With DFT-r2SCAN, we obtain for P2 Pa1 [P4/nmm] an avg. Bader charge (Pa) of 1.92 e and an avg. Bader charge (P) of -0.96 e. With r2SCAN+rVV10, we obtain for K2 Te3 [Pnma] an avg. Bader charge (K) of 0.80 e and an avg. Bader charge (Te) of -0.53 e. Calculations on calcite-type InBO3 with DFT-r2SCAN yield a modulus of rigidity of 77.1 GPa, a Young modulus of 202 GPa, a Poisson's coefficient ν of 0.31, a D_calc of 5.50 g/cc, a bulk modulus of elasticity of 167 GPa and an elastic anisotropy index Aᵁ of 0.61. When InBO3 (R-3c) is measured, the bulk modulus is 158 GPa (synchrotron powder XRD in a diamond anvil cell at room temperature). Calculations on Au4 Mg7 Sr3 [C2/m] with DFT-r2SCAN yield an unscreened intraband plasma energy of 4.02 eV, a smallest principal Drude plasma energy ħω_p of 3.06 eV, a position of the lowest plasmon resonance of 9.06 eV, a plasmonic quality factor −ε_1/ε_2 at 633 nm of 1.3, a solar absorptivity of the opaque material of 24 % and a visible transmittance T_vis at a film thickness of 10 nm of 36 %.